Computed values

SrGe2, (11-20) film, about 8 Å thick, with Na for the outermost Sr / PBE / WF: 4.06 eV
trigonal SnGe₇Si₄ (P3m1), neutral Si-on-Ge antisite (site 4 of 7), 48-atom supercell, referenced to the pure elements / optB86b-vdW (remark: doubtful: it includes the strain energy of another functional's geometry) / formation energy: 0.00 eV
rhombohedral BiSbTe₃ (R3m), neutral Sb-on-Te antisite (next to 3 Bi), 35-atom supercell, referenced to the pure elements / PET-MAD-S 1.6+D3(BJ) (machine-learned potential) / formation energy: 0.80 eV
B20 MnSi (P213), (001) surface, 6.8 Å film / PBE / electronic density of states near the Fermi level (within about 0.2 eV): 0.604 states/eV per atom / degree of spin polarisation around E_F: -30.26 % / largest local magnetic moment (spin contribution): 2.685 μ_B
monoclinic ordered Ge₀.₅Si₀.₅O₂(001) surface (P2/c), 4.7-Å-thick slab / HSE06@PBE / calculated E_g: 5.87 eV
hexagonal BiIn₂ (P6₃/mmc), neutral Bi vacancy, indium-rich, 36 atoms/cell / RPBE (remark: doubtful: it includes the strain energy of another functional's geometry) / formation energy: 0.16 eV
orthorhombic ScS (Immm) / PBEsol / electronic density of states near the Fermi level (within about 0.4 eV): 0.498 states/eV per atom
cubic FeVSb(110) surface (F-43m), 8.2-Å-thick slab / PBE (remark: doubtful) / WF: 4.42 eV
cubic FeNbSb (F-43m) / LAK / calculated largest energy gap near the Fermi level: 0.910 eV / calculated highest occupied to lowest unoccupied eigenvalue gap: 0.910 eV; vs expt.: band gap = 0.41 eV (room-temperature FTIR reflectance)
monoclinic CuCo₂ (P2/m) / PET-OMat-S (machine-learned potential) / volume per atom: 11.2 Å^3/atom
ε-FeSi (P2₁3), Co replacing Fe, with 25% cobalt / PBEsol (remark: doubtful: the moment doesn't fit the electron count, so bands are partly filled on this k-mesh) / net magnetic moment of the simulation cell (spin only): 2.157 μ_B / largest local magnetic moment (spin contribution): 0.667 μ_B
tetragonal Hf₃N₄ (I4₁/amd), Al replacing Hf (4-fold site), 1/12 substitution / PBE (remark: doubtful: it includes the strain energy of another functional's geometry) / substitution energy: 3.22 eV
trigonal ordered W₀.₅Mo₀.₅N (P3m1), O replacing N (site 4 of 4), 1/16 substitution / PBE / substitution energy: -1.00 eV
orthorhombic Ga₃As₂Sb(010) surface (Imm2), 12.3-Å-thick slab / PET-OMAD-S (machine-learned potential) / surface formation energy: 0.65 J/m^2
orthorhombic ZnMnF₂Cl₂(100) surface (Cmmm), 13.6-Å-thick slab / PBEsol+U / magnetic moment: 0.83 μB per atom
rhombohedral Bi2Se3 (R-3m), sheet, 2 layers / PBEsol+D3 / calculated E_g: 0.42 eV; vs expt.: Bi2Se3 (tetradymite-type layered, R-3m): optical gap = 0.82 eV (few layers, film, 2 layers, optical absorption)
monoclinic GaScO₃(001) surface (C2/m), 5.9-Å-thick slab / LDA (remark: doubtful: it includes the strain energy of another functional's geometry) / surface formation energy: 1.53 J/m^2
4H-ZnS, In replacing Zn (site 2 of 2), with 6.25% indium / r2SCAN+D3(BJ) (remark: doubtful: the moment doesn't fit the electron count, so bands are partly filled on this k-mesh) / net magnetic moment of the simulation cell (spin only): 0.688 μ_B / largest local magnetic moment (spin contribution): 0.128 μ_B
chalcopyrite CdGeAs₂ / PBEsol / lattice constant a: 5.944 Å / lattice parameter c: 11.31 Å / crystal density: 5.567 g/cm³ / mean distance to the closest neighbouring atom: 2.492 Å / minimum distance between any two atoms: 2.448 Å; vs expt.: a = 5.942 Å (chalcopyrite, X-ray diffraction), density = 5.6 g/cm³ (crystalline state)
GeSi3C3Sn (P3m1), N substituting for C (next to 4 Si), 8.33% N / LDA / electronic density of states near the Fermi level (within about 0.4 eV): 0.172 states/eV per atom
monoclinic Co₂SbAsSe₂ (P2₁) / PBEsol / minimum distance between any two atoms: 2.340 Å
α-Al₃Y, neutral Al vacancy, 24-atom simulation cell / PBEsol / electronic density of states near the Fermi level (within about 0.4 eV): 0.413 states/eV per atom
BiSbSe3 (R3m), sheet, 3 layers / PBEsol+D3(BJ) (remark: doubtful) / CBM depth below vacuum: 5.09 eV
monoclinic SnSi₅ (C2/m), Al replacing Sn, 1/6 substitution / LDA / lattice constant a: 13.12 Å / unit-cell edge length b: 3.897 Å / lattice parameter c: 11.22 Å / avg. dopant–NN distance (4 neighbors): 2.422 Å / ΔV_atom/V_atom: -1.010 %